{"formula": "Cd4Zn2Se3S3", "sg": "Pm", "case": "1 + 1 superlattice", "xc": "GGA-PBEsol", "calculated band gap E_g [eV]": 0.8}
{"formula": "zinc blende gallium arsenide", "xc": "PET-OMAD-S (machine-learned potential)", "average volume per atom [Å3/atom]": 23, "experiment": "volume = 22.59 Å³/atom (diffraction)"}